DFT results

Mg₂PdBi (No. 123), (110) slab, 4.6 Å slab / hybrid DFT (HSE06) (remark: doubtful: it includes the strain energy of another functional's geometry) / surface energy 0.68 J/m²
Ru₂ZnAl₃ (No. 123), (101) slab, 11.7 Å slab / DFT (r2SCAN) / work function 3.89 eV
Sc₂Mo₂Cr₇Co (No. 35), close dopant pair / TM (remark: doubtful: it includes the strain energy of another functional's geometry) / interaction energy of the pair (negative for attraction) -0.140 eV
MgCdZn₃O₅ (No. 8), neutral O vacancy defect (site 4 of 5), 30-site supercell / hybrid DFT (HSE06) / calculated widest gap near the Fermi level 2.692 eV / calculated gap between filled and empty levels 2.692 eV
AuAg₂GeSe₄ (No. 82) / DFT (r2SCAN) / density of states within about 0.4 eV of the Fermi level 0.503 states/eV per atom
K2NaCuF6 (Fm-3m) / DFT (r2SCAN) (remark: not the ground state) / largest spin moment on one atom 1.163 μB
AgNCO (Cmcm), Cr substituting for Ag, 1 in 8 / vdW-DF (remark: doubtful: the moment doesn't fit the electron count, so bands are partly filled on this k-mesh) / net spin moment of the cell 4.836 μB / largest spin moment on one atom 3.917 μB
TaMo, (001) film, about 11 Å thick ({110} on the underlying cubic axes) / hybrid DFT (HSE06) / work function 4.89 eV
Au₄ZnCdSi₂Se₈ (No. 6) / PET-OMat-S+D3(BJ) (machine-learned potential) / volume 24.0 Å³ per atom
inverse Heusler Fe₂CoGe, Ru-on-Ge substitution, substituted fraction x = 1/8 / r2SCAN+rVV10 / density of states within about 0.4 eV of the Fermi level 0.623 states/eV per atom / spin polarisation near the Fermi level -31.79 % / largest spin moment on one atom 2.874 μB
cubic HgF₂ / DFT (PBEsol) / volume 14.2 Å³ per atom [observed: volume 14.17 Å³/atom (diffraction)]
ScInSe₂ (No. 166), (11-20) slab, 3.9 Å slab / hybrid DFT (HSE06) / calculated smallest direct gap 2.634 eV
AuCu₅Sn₆ (No. 148), (11-20) slab, 10.8 Å slab / r2SCAN+D3(BJ)-ATM+SOC / density of states within about 0.2 eV of the Fermi level 0.411 states/eV per atom
ordered Sn₀.₂Si₀.₈ (No. 44) / hybrid DFT (HSE06) / calculated band gap 0.80 eV
Cd2Zn6S5Se3 (P3m1), neutral Se-on-S antisite (site 2 of 5), 48-atom cell, from the pure elements / DFT (r2SCAN) / formation energy 0.23 eV
NiAs-type BaO (P63/mmc), (11-20) surface, 15.0 Å film / DFT (r2SCAN) / electron affinity 0.60 eV [observed: BaO (Fm-3m): electron affinity 1.3 eV]